{"compound": "orthorhombic ordered GaAs0.75Sb0.25", "space_group": "No. 20", "system": "sulfur dopant on an arsenic site (site 1 of 2), 1 of 12 replaced", "method": "HSE06 hybrid DFT", "calculated widest gap near the Fermi level [eV]": 0.639, "calculated gap between filled and empty levels [eV]": 0.000, "lab value": "GaAs0.75Sb0.25 (alloy, F-43m): band gap = 1.08 eV (film, 300 K, photoemission)"}
{"compound": "Cu2CdGeTe4", "space_group": "I-42m", "system": "Mg substituting for Cd, 1 in 4", "method": "DFT (PBEsol)", "calculated widest gap near the Fermi level [eV]": 0.272, "calculated gap between filled and empty levels [eV]": 0.000}
{"compound": "rhombohedral GST-124", "space_group": "No. 160", "system": "lithium dopant on a germanium site, 1 of 4 replaced", "method": "HSE06 hybrid DFT", "calculated widest gap near the Fermi level [eV]": 0.413, "calculated gap between filled and empty levels [eV]": 0.000}
{"compound": "BaGe3Se4", "space_group": "Pm", "system": "neutral Se vacancy (site 4 of 4), 32-atom cell", "method": "HSE06 hybrid DFT", "calculated widest gap near the Fermi level [eV]": 0.734, "calculated gap between filled and empty levels [eV]": 0.734}
{"compound": "monoclinic ordered Sc0.375In0.375Ga0.25N", "space_group": "No. 10", "method": "HSE06 hybrid DFT", "calculated widest gap near the Fermi level [eV]": 2.478, "calculated gap between filled and empty levels [eV]": 2.478}
{"compound": "rhombohedral Ga4Al2BP7", "space_group": "No. 160", "method": "DFT (PBEsol)", "remark": "doubtful: it relaxed to a cell whose proportions differ from the given one's by over 8%", "calculated widest gap near the Fermi level [eV]": 0.687, "calculated gap between filled and empty levels [eV]": 0.687}
{"compound": "orthorhombic SrLuCuSe3", "space_group": "No. 63", "system": "zirconium dopant on a lutetium site, 1 of 6 replaced", "method": "PBE0-1/3", "remark": "doubtful", "calculated widest gap near the Fermi level [eV]": 2.058}
{"compound": "orthorhombic dilithium oxide", "space_group": "No. 62", "system": "silver dopant on a lithium site (3-fold site), 1 of 32 replaced", "method": "DD-r2SCANH", "calculated widest gap near the Fermi level [eV]": 7.476, "calculated gap between filled and empty levels [eV]": 7.476, "lab value": "undoped Li2O (Fm-3m): band gap = 8.0 eV"}